Computed values

When a sheet of α-GeSe (space group Pnma) (2 layers) is calculated with DFT-PBE, the ionization energy is 4.5 eV. Experimentally, GeSe (orthorhombic (GeS-type, Pnma)) has an ionisation energy of 5.47 eV (photoemission).